DFT results

| compound | space group | system | experimental value | functional | remark | result |
|---|---|---|---|---|---|---|
| TiW2ZrSi4 | #25 | -0.5% isotropic strain within the (100) plane | - | LDA | - | cell parameter a 2.989 Å; b 7.916 Å; cell parameter along the c axis 5.102 Å; calculated density 8.517 g cm⁻³; mean nearest-neighbour (NN) spacing 2.566 Å; shortest bond length from Zr to its first coordination sphere 2.709 Å |
| Hf2TiCN2 | Imm2 | - | - | r2SCAN | - | cell parameter a 3.161 Å; b 4.489 Å; cell parameter along the c axis 9.477 Å; calculated density 10.99 g cm⁻³; mean nearest-neighbour (NN) spacing 2.209 Å; shortest bond length from N to its first coordination sphere 2.215 Å |
| BaZn2PAs | P4mm | - | - | r2SCAN | - | cell parameter a 4.218 Å; cell parameter along the c axis 7.270 Å; calculated density 4.800 g cm⁻³; mean nearest-neighbour (NN) spacing 2.609 Å |
| Mn3Sn | P63/mmc | -0.5% biaxial strain in the (0001) plane | - | PBEsol | - | cell parameter a 5.340 Å; cell parameter along the c axis 4.260 Å; calculated density 8.948 g cm⁻³; mean nearest-neighbour (NN) spacing 2.487 Å; shortest bond length from Mn to its first coordination sphere 2.425 Å; maximum distance from Mn to its first-shell neighbors 2.915 Å |
| Al2Cu2Co | #160 | +1% isotropic strain within the (0001) plane | - | PBE | - | cell parameter a 2.741 Å; cell parameter along the c axis 30.74 Å; calculated density 5.977 g cm⁻³; mean nearest-neighbour (NN) spacing 2.509 Å; shortest bond length from Co to its first coordination sphere 2.437 Å; maximum distance from Co to its first-shell neighbors 2.741 Å |
| cubic K2ReBr6 | Fm-3m | +2% biaxial strain in the (111) plane | unstrained K2ReBr6 (J1_1 type, Fm-3m): density = 4.4 g/cm³ (X-ray density); unstrained K2ReBr6 (K2PtCl6 type, Fm-3m): a = 10.385 Å | PBE | not the ground state | cell parameter a 10.74 Å; calculated density 3.989 g cm⁻³; mean nearest-neighbour (NN) spacing 2.797 Å; shortest bond length from K to its first coordination sphere 3.719 Å; maximum distance from K to its first-shell neighbors 3.843 Å; relative change in the (111) interplanar spacing -1.377 % |
| Ta3Si3C5 | Cm | +3% biaxial strain in the (001) plane | - | PBEsol | - | cell parameter a 4.671 Å; b 10.32 Å; cell parameter along the c axis 5.431 Å; calculated density 9.476 g cm⁻³; mean nearest-neighbour (NN) spacing 1.942 Å; shortest bond length from Si to its first coordination sphere 1.829 Å |
| gamma-tungsten trioxide | - | - | a = 7.297, b = 7.528, c = 7.68 Å (monoclinic, powder, P21/n setting, XRD Rietveld refinement, on the paper's own axes), density = 7.2 g/cm³ (monoclinic) | PBE | - | cell parameter a 7.715 Å; b 7.563 Å; cell parameter along the c axis 7.838 Å; calculated density 6.734 g cm⁻³; mean nearest-neighbour (NN) spacing 1.812 Å; conventional unit cell angle β 90.07 deg |
| CdSnTe3 | R3m | - | - | PBE | - | cell parameter a 4.394 Å; cell parameter along the c axis 27.70 Å; calculated density 6.605 g cm⁻³; mean nearest-neighbour (NN) spacing 3.007 Å; shortest bond length from Cd to its first coordination sphere 2.920 Å; maximum distance from Cd to its first-shell neighbors 3.143 Å |
| HZO | #59 | ε_[100] = +1%, uniaxial | - | PBE | - | cell parameter a 3.641 Å; b 3.584 Å; cell parameter along the c axis 10.50 Å; calculated density 8.087 g cm⁻³; mean nearest-neighbour (NN) spacing 2.071 Å; shortest bond length from Hf to its first coordination sphere 2.062 Å |
| In2SeS | #160 | - | - | PBE+D3(BJ) | - | cell parameter a 3.960 Å; cell parameter along the c axis 24.54 Å; calculated density 5.094 g cm⁻³; mean nearest-neighbour (NN) spacing 2.598 Å; shortest bond length from S to its first coordination sphere 2.555 Å; maximum distance from S to its first-shell neighbors 2.555 Å |
| NbInO2S2 | #4 | +0.8% isotropic strain within the (001) plane | - | PBEsol | - | cell parameter a 5.794 Å; b 5.730 Å; cell parameter along the c axis 5.788 Å; calculated density 5.280 g cm⁻³; mean nearest-neighbour (NN) spacing 2.169 Å; shortest bond length from S to its first coordination sphere 2.550 Å |
| SnVS4 | #156 | NM calculation | - | PBE+D3(BJ) | - | cell parameter a 3.445 Å; cell parameter along the c axis 11.47 Å; calculated density 4.196 g cm⁻³; mean nearest-neighbour (NN) spacing 2.464 Å |
| tantalum pentoxide | #12 | initialized in the C2/m phase | Ta2O5 (phase not stated): density = 8.2 g/cm³ (given as specific gravity) | PBEsol | - | cell parameter a 8.560 Å; b 6.725 Å; cell parameter along the c axis 5.796 Å; calculated density 5.847 g cm⁻³; mean nearest-neighbour (NN) spacing 1.878 Å; conventional unit cell angle β 131.2 deg |
| WSi3C4 | P3m1 | +1.5% biaxial strain in the (0001) plane | - | r2SCAN | - | cell parameter a 3.139 Å; cell parameter along the c axis 21.06 Å; calculated density 5.845 g cm⁻³; mean nearest-neighbour (NN) spacing 1.923 Å; shortest bond length from Si to its first coordination sphere 1.889 Å; maximum distance from Si to its first-shell neighbors 1.913 Å |
| Ti6CN5 | #12 | - | - | PBE | - | cell parameter a 9.532 Å; b 4.256 Å; cell parameter along the c axis 6.031 Å; calculated density 5.283 g cm⁻³; mean nearest-neighbour (NN) spacing 2.118 Å; conventional unit cell angle β 108.4 deg |
| AlB5N5P | Amm2 | - | - | PBE+D3(BJ) | - | cell parameter a 6.435 Å; b 2.682 Å; cell parameter along the c axis 14.42 Å; calculated density 2.429 g cm⁻³; mean nearest-neighbour (NN) spacing 1.501 Å |
| Ti2ZrHfO8 | #25 | - | - | r2SCAN | - | cell parameter a 3.462 Å; b 3.507 Å; cell parameter along the c axis 10.40 Å; calculated density 6.489 g cm⁻³; mean nearest-neighbour (NN) spacing 1.976 Å |
| V2TiZrN4 | #10 | +2.4% isotropic strain within the (001) plane | - | r2SCAN | doubtful | cell parameter a 5.304 Å; b 3.112 Å; cell parameter along the c axis 5.190 Å; calculated density 6.145 g cm⁻³; mean nearest-neighbour (NN) spacing 2.127 Å; shortest bond length from Zr to its first coordination sphere 2.213 Å |
| Li2BaTa2O7 | I4/mmm | - | - | r2SCAN | - | cell parameter a 3.993 Å; cell parameter along the c axis 18.12 Å; calculated density 7.186 g cm⁻³; mean nearest-neighbour (NN) spacing 2.047 Å; shortest bond length from Ta to its first coordination sphere 1.864 Å; maximum distance from Ta to its first-shell neighbors 2.161 Å |
| Ag2NiPd | #47 | NM calculation | - | PBE | - | cell parameter a 2.796 Å; b 3.955 Å; cell parameter along the c axis 5.580 Å; calculated density 10.25 g cm⁻³; mean nearest-neighbour (NN) spacing 2.740 Å |
| SnSi4Ge5 | #119 | -2.4% isotropic strain within the (001) plane | - | PBE | - | cell parameter a 3.945 Å; cell parameter along the c axis 29.11 Å; calculated density 4.356 g cm⁻³; mean nearest-neighbour (NN) spacing 2.432 Å; shortest bond length from Ge to its first coordination sphere 2.407 Å; maximum distance from Ge to its first-shell neighbors 2.597 Å |
| TaNb2N3 | Amm2 | -0.75% uniaxial strain along [100] | - | PBEsol | - | cell parameter a 2.841 Å; b 2.935 Å; cell parameter along the c axis 15.25 Å; calculated density 10.68 g cm⁻³; mean nearest-neighbour (NN) spacing 2.205 Å; shortest bond length from N to its first coordination sphere 2.196 Å |
| AlCrCd4O7 | #194 | - | - | PBE+U | - | cell parameter a 3.388 Å; cell parameter along the c axis 36.42 Å |
| Hg3SeTe2 | #156 | ε_[0001] = -1.2%, uniaxial | - | PBEsol | - | cell parameter a 4.538 Å; cell parameter along the c axis 10.93 Å; calculated density 7.976 g cm⁻³; mean nearest-neighbour (NN) spacing 2.735 Å; shortest bond length from Te to its first coordination sphere 2.790 Å; maximum distance from Te to its first-shell neighbors 2.813 Å |
| MoNiSr4O8 | #65 | - | - | PBE+U | - | cell parameter a 5.568 Å; b 12.83 Å; cell parameter along the c axis 5.569 Å |
| Ni3Li4O3F4 | #139 | - | - | PBE+U | - | cell parameter a 2.939 Å; cell parameter along the c axis 28.86 Å |
| scandium tantalate | #36 | ε_[100] = +1.2%, uniaxial | - | r2SCAN | - | cell parameter a 3.778 Å; b 15.51 Å; cell parameter along the c axis 5.216 Å; calculated density 6.300 g cm⁻³; mean nearest-neighbour (NN) spacing 1.963 Å; shortest bond length from Sc to its first coordination sphere 2.084 Å |
| SnSi3C4 | #215 | -1% isotropic strain within the (111) plane | - | PBEsol | - | cell parameter a 4.498 Å; calculated density 4.582 g cm⁻³; mean nearest-neighbour (NN) spacing 1.924 Å; shortest bond length from Si to its first coordination sphere 1.900 Å; maximum distance from Si to its first-shell neighbors 1.914 Å; relative change in the (111) interplanar spacing 0.318 % |
| AlGa3N4 | #6 | - | - | PBEsol | - | cell parameter a 5.141 Å; b 3.164 Å; cell parameter along the c axis 5.477 Å; calculated density 5.446 g cm⁻³; mean nearest-neighbour (NN) spacing 1.918 Å; conventional unit cell angle β 90.04 deg |
| AlGa5In2N8 | #8 | - | - | PBEsol | - | cell parameter a 21.95 Å; b 3.250 Å; cell parameter along the c axis 5.654 Å; calculated density 6.106 g cm⁻³; mean nearest-neighbour (NN) spacing 1.951 Å; conventional unit cell angle β 104.8 deg |
| Ta5Ge3 | I4/mcm | - | a = 6.599, c = 12.01 Å (α) | PBE | - | cell parameter a 6.665 Å; cell parameter along the c axis 12.10 Å; calculated density 13.87 g cm⁻³; mean nearest-neighbour (NN) spacing 2.649 Å; shortest bond length from Ge to its first coordination sphere 2.575 Å; maximum distance from Ge to its first-shell neighbors 3.025 Å |